Simulation summary

BaCa2Sc4O9 (R-3m, no. 166) | PBEsol (remark: without LO-TO splitting) | highest zone-center phonon frequency: 759 cm-1
RhCu2 (Cmcm, no. 63) | AM05 | density of states within about 0.2 eV of the Fermi level: 1.068 states/eV per atom
PdSe2 (Pnnm, no. 58) | rMS-RPBEl | volume: 20.7 Å³/atom; vs experiment: PdSe2 (Pbca): volume = 21.20 Å³/atom (diffraction)
In2SnN (P63/mmc) | HSE06 | volume: 19.9 Å³/atom
ordered Cd0.8Hg0.2S0.8Te0.2 (Cm, no. 8), under biaxial strain of +1.6% in the (001) plane, other dimensions fixed | PBEsol (remark: doubtful: the gap is so narrow that the bands may be crossed or inverted) | calculated band gap: 0.08 eV
Ca2Pb3O8 (C2/m, no. 12) | r2SCAN | formation energy: -1.75 eV/atom
FeIrPtGa (F-43m, no. 216) | TM | density of states within about 0.2 eV of the Fermi level: 0.843 states/eV per atom | mean Fermi velocity: 2.470 10⁵ m/s | spin polarisation near the Fermi level: -62.28 % | largest spin moment on one atom: 3.049 μB
Nb5MnRh4 (P4/mmm, no. 123) | PET-OMat-S (machine-learned potential) | volume: 15.8 Å³/atom
ScPtPd2 (P4/mmm, no. 123) | r²SCAN-L | density of states within about 0.2 eV of the Fermi level: 0.726 states/eV per atom | mean Fermi velocity: 3.739 10⁵ m/s
Y3MnO (P4/mbm, no. 127) | PET-OMat-S (machine-learned potential) | elastic constant C44: 41.74 GPa | Poisson's ratio (Hill average): 0.312 | longitudinal speed of sound in a polycrystal: 4.592 km/s | transverse speed of sound in a polycrystal: 2.399 km/s | elastic Debye temperature: 284.5 K
BaCa2Zn2CdSn (R3m, no. 160) | r2SCAN | formation energy: -0.38 eV/atom
Ta6W5Co (Immm, no. 71) | EAM (force field) | bulk modulus: 217 GPa